We ran DFT-LDA on layered hexagonal (held flat) GaN with Ca on 4.17% of the cation sites and Hf on 4.17% of the cation sites (stress-free, one quasi-random Ga44Ca2Hf2N48 cell) (remark: not checked against measurements) and found that its lattice constant a is 3.327 Å and its c lattice parameter is 4.643 Å.

We ran r²SCAN on wurtzite AlN co-doped with Mg (25% of cation sites) and Ge (25% of cation sites) (fully relaxed Al24Mg12Ge12N48 supercell, one special quasi-random structure) (remark: not checked against measurements) and found that its lattice constant a is 3.175 Å and its c lattice parameter is 5.086 Å.

When zinc-blende-type AlN alloyed with Zn and V at cation fractions of 16.7% and 8.33%, respectively (fully relaxed Al36Zn8V4N48 supercell, one special quasi-random structure) is calculated with GGA-PBEsol (remark: not checked against measurements), the lattice constant a is 4.416 Å.

When oxygen-deficient Sr-doped rutile TiO2 (1 Ti-site Sr and 1 O vacancy in 16 f.u.) (lowest in energy of the arrangements tried, relaxed to σij = 0, Cm space group, indexed on the ideal rutile cell with a ≤ b) is calculated with GGA-PBEsol (remark: not checked against measurements; the rutile cell is partly reconstructed; the rutile cell can't hold a distortion that may lower it), the a is 4.641 Å, the b-axis length is 4.641 Å, the unit cell parameter c is 2.959 Å, the Vf.u. is 31.85 Å³ and the max. cell-angle deviation from 90° is 1.3 degrees.

When AlN:Ca,Ti (25 and 25 cat%, respectively), layered hexagonal structure with the layers fixed flat (fully relaxed Al24Ca12Ti12N48 supercell, one special quasi-random structure) is calculated with DFT-LDA (remark: not checked against measurements), the lattice constant a is 3.481 Å and the c lattice parameter is 4.316 Å.

We ran r2SCAN+rVV10 on wurtzite GaN co-doped with Ca (8.33% of cation sites) and Hf (8.33% of cation sites) ((0001) growth plane, -2% biaxial strain, disorder represented by a single quasi-random Ga40Ca4Hf4N48 supercell) (remark: not checked against measurements) and found that its lattice constant a is 3.197 Å and its c lattice parameter is 5.300 Å.

We ran HSE on wurtzite Al0.67Sc0.33N with Ca on 8.33% of the cation sites and O on 8.33% of the anion sites (fully relaxed Al28Sc16Ca4N44O4 supercell, one special quasi-random structure) (remark: not checked against measurements) and found that its lattice constant a is 3.316 Å and its c lattice parameter is 5.029 Å.

We ran r2SCAN+rVV10 on a (100) superlattice of rutile TiO2 and SnO2 (1 and 1 cation planes in turn, stress-free, space group Cmm2, the ideal rutile cell's axes) (remark: not checked against measurements) and found that its a is 4.678 Å, its b-axis length is 4.678 Å, its unit cell parameter c is 3.076 Å, its Vf.u. is 33.66 Å³ and its max. cell-angle deviation from 90° is 0.4 degrees.

When A15 AlMo3 is calculated with r²SCAN, the a is 4.9461 Å. In experiments on it, a = 4.95 Å (A15).

We ran GGA-PBEsol on ZnO, layered hexagonal structure, planar layers (constrained) (on a wurtzite-phase (0001) template at -3% epitaxial strain) (remark: not checked against measurements) and found that its lattice constant a is 3.132 Å and its c lattice parameter is 5.182 Å.

We ran DFT-LDA on perovskite-phase SrTiO3 ((110) film clamped to the lattice of CaRuO3, space group Imma, pseudocubic axes a ≤ b) (remark: not checked against measurements) and found that its a is 3.846 Å, its b-axis length is 3.846 Å, its unit cell parameter c is 3.772 Å, its Vf.u. is 55.76 Å³, its ⟨B–X–B⟩ angle (B = octahedral cation, X = bridging anion) is 167.8 degrees and its max. cell-angle deviation from 90° is 2.2 degrees.

When layered hexagonal phase of GaN with a dysprosium cation fraction of 25%, constrained to stay flat (fully relaxed Ga36Dy12N48 supercell, one special quasi-random structure) is calculated with r²SCAN (remark: not checked against measurements), the lattice constant a is 3.479 Å and the c lattice parameter is 4.829 Å.

When polar orthorhombic (Pca21) HfO2 with Al on 6.25% of the cation sites and Nb on 6.25% of the cation sites (fully relaxed Hf28Al2Nb2O64 supercell, one special quasi-random structure) is calculated with HSE (remark: not checked against measurements), the lattice constant a is 5.258 Å, the b-axis lattice constant is 4.992 Å and the c lattice parameter is 5.038 Å.

When rutile TiO2 with 2 Al for Ti and 1 O vacancy in 16 formula units (lowest arrangement found, (001) film at +1% biaxial strain, space group Cm, the ideal rutile cell's axes a ≤ b) is calculated with r2SCAN+rVV10 (remark: not checked against measurements; the rutile cell can't hold a distortion that may lower it), the a is 4.614 Å, the b-axis length is 4.614 Å, the unit cell parameter c is 2.923 Å, the Vf.u. is 31.11 Å³ and the max. cell-angle deviation from 90° is 1.1 degrees.

We ran GGA-PBEsol on wurtzite AlN co-doped with Ca (8.33% of cation sites) and Si (8.33% of cation sites) ((0001) growth plane, 0% biaxial strain, disorder represented by a single quasi-random Al40Ca4Si4N48 supercell) (remark: not checked against measurements) and found that its lattice constant a is 3.149 Å and its c lattice parameter is 5.040 Å.

We ran r2SCAN+rVV10 on the (11-20) 180° domain wall in wurtzite Al0.750Sc0.125B0.125N (armchair inversion domain wall, one random 240-site supercell) and found that its a (single domain) is 3.115 Å and its c-axis lattice parameter (single domain) is 4.867 Å.

When wurtzite Al0.83Sc0.17N with La on 4.17% of the cation sites (stress-free, one quasi-random Al38Sc8La2N48 cell) is calculated with DFT-LDA (remark: not checked against measurements), the lattice constant a is 3.194 Å and the c lattice parameter is 5.020 Å.

We ran r²SCAN on Pca2₁ ZrO2 with 12.5% In on cation sites, compensated by vacancies on 3.12% of O sites (fully relaxed Zr28In4O62 supercell, one special quasi-random structure) (remark: not checked against measurements) and found that its lattice constant a is 5.284 Å, its b-axis lattice constant is 5.092 Å and its c lattice parameter is 5.122 Å.

When MgBaGe (P4/nmm, #129) is calculated with r²SCAN, the a is 4.674 Å and the unit-cell parameter c is 7.895 Å. Experimentally, it has a = 4.64, c = 7.92 Å (diffraction).

We ran DFT-LDA on polar orthorhombic (Pca21) ZrO2 with Y on 6.25% of the cation sites and compensating vacancies on 1.56% of the O sites ((001) film at 0% biaxial strain, one quasi-random Zr30Y2O63 cell) (remark: not checked against measurements) and found that its lattice constant a is 5.220 Å, its b-axis lattice constant is 5.032 Å and its c lattice parameter is 5.060 Å.

We ran GGA-PBEsol on polar orthorhombic Hf0.5Zr0.5O2 with Ge substituting for 6.25% of the cations ((111) growth plane, -1% biaxial strain, disorder represented by a single quasi-random Hf15Zr15Ge2O64 supercell) (remark: not checked against measurements) and found that its lattice constant a is 5.250 Å, its b-axis lattice constant is 4.990 Å and its c lattice parameter is 5.024 Å.

We ran DFT-LDA on layered hexagonal (held flat) Al0.83Sc0.17N with In on 16.7% of the cation sites (stress-free, one quasi-random Al32Sc8In8N48 cell) (remark: not checked against measurements) and found that its lattice constant a is 3.409 Å and its c lattice parameter is 4.332 Å.

We ran HSE on wurtzite Al0.67Sc0.33N co-doped with Zn (4.17% of cation sites) and Si (4.17% of cation sites) (fully relaxed Al28Sc16Si2Zn2N48 supercell, one special quasi-random structure) (remark: not checked against measurements) and found that its lattice constant a is 3.259 Å and its c lattice parameter is 5.015 Å.

We ran GGA-PBEsol on perovskite-phase CaZrO3 (epitaxial (110) film, in-plane biaxial strain of -2%, orthorhombic Pnma, pseudocubic cell with a ≤ b) (remark: not checked against measurements) and found that its a is 4.002 Å, its b-axis length is 4.002 Å, its unit cell parameter c is 3.911 Å, its Vf.u. is 62.57 Å³, its ⟨B–X–B⟩ angle (B = octahedral cation, X = bridging anion) is 144.3 degrees and its max. cell-angle deviation from 90° is 2.6 degrees.

When CoSi (P2_13, #198) is calculated with r²SCAN, the a is 4.384 Å. In the lab, it shows a = 4.438 Å (cubic chiral CoSi (B20)).

When wurtzite AlN with 4.17% of the anions replaced by P (unstrained Al48P2N46 supercell) is calculated with DFT-LDA (remark: not checked against measurements), the lattice constant a is 3.119 Å and the c lattice parameter is 4.989 Å.

We ran r²SCAN on wurtzite GaN doped with 33.3% La on the cation sites ((0001) growth plane, +2% biaxial strain, disorder represented by a single quasi-random Ga32La16N48 supercell) (remark: not checked against measurements) and found that its lattice constant a is 3.514 Å and its c lattice parameter is 5.431 Å.

When rock-salt AlN doped with 16.7 at.% Gd (cation basis) (fully relaxed Al40Gd8N48 supercell, one special quasi-random structure) is calculated with GGA-PBEsol (remark: not checked against measurements), the lattice constant a is 4.261 Å.

When wurtzite AlN doped with 8.33% Y on the cation sites (fully relaxed Al44Y4N48 supercell, one special quasi-random structure) is calculated with r²SCAN (remark: not checked against measurements), the lattice constant a is 3.170 Å and the c lattice parameter is 5.028 Å.

When polar orthorhombic HfO2 with Ti substituting for 6.25% of the cations ((001) growth plane, -1% biaxial strain, disorder represented by a single quasi-random Hf30Ti2O64 supercell) is calculated with GGA-PBEsol (remark: not checked against measurements), the lattice constant a is 5.167 Å, the b-axis lattice constant is 4.949 Å and the c lattice parameter is 5.060 Å.

When GaN, layered hexagonal structure, planar layers (constrained) (on a wurtzite-phase (0001) template at +1% epitaxial strain) is calculated with r²SCAN (remark: not checked against measurements), the lattice constant a is 3.216 Å and the c lattice parameter is 5.002 Å.

We ran DFT-LDA on wurtzite AlN co-doped with Mg (25% of cation sites) and Ta (12.5% of cation sites) ((0001) growth plane, +2% biaxial strain, disorder represented by a single quasi-random Al30Mg12Ta6N48 supercell) (remark: not checked against measurements) and found that its lattice constant a is 3.265 Å and its c lattice parameter is 4.873 Å.